Calculated properties

With PBEsol, we obtain for ordered Sn0.5Ge0.5Ti2O6 (#5) a density ρ of 2.999 g/cc, an average distance from each atom to its closest neighbor of 1.793 Å, a lattice parameter a of 15.01 Å, a b-axis length of 5.595 Å, a lattice parameter c of 9.461 Å and an angle between the a and c axes of the conventional cell of 126.7 deg.

Calculations on GeSi2N4 (#6) (-3% axial strain in the [001] direction) with PBE yield a lattice parameter a of 7.829 Å, a b-axis length of 3.006 Å, a lattice parameter c of 7.607 Å, a density ρ of 3.901 g/cc, an average distance from each atom to its closest neighbor of 1.756 Å and a distance from silicon to the closest atom in its first coordination shell of 1.731 Å.

With PET-OMAD-S (machine-learned potential), we obtain for Zr4SiC (#74) a heat of formation of -0.42 eV per atom.

With PBEsol, we obtain for HfZr2TiO8 (C222) (+3.6% biaxial strain in the (001) plane) an energy relative to the unstrained structure of 18.86 meV atom⁻¹ and a mean in-plane stress σ_∥ (positive = tensile) of 6.428 GPa.

As measured, In0.25Ga0.75As (alloy, F-43m) has a band gap of 1.18 eV (film, strained on GaAs, optical measurement). With HSE06, we obtain for InGa3As4 (P-43m) a calculated E_g^dir of 0.757 eV.

Calculations on LiSbZr2O6 (#123) with PBE (remark: without LO-TO splitting) yield a highest optical phonon frequency at Γ of 761 cm-1.

Calculations on ordered Ba0.5Sr0.5TiO3 (#38) with PBEsol yield a volume per atom of 12.3 A^3/atom.

Measurements on CuInO2 (R-3m) find a volume of 13.60 Å³/atom (diffraction). With LDA, we obtain for delafossite CuInO2 a volume per atom of 13.4 A^3/atom.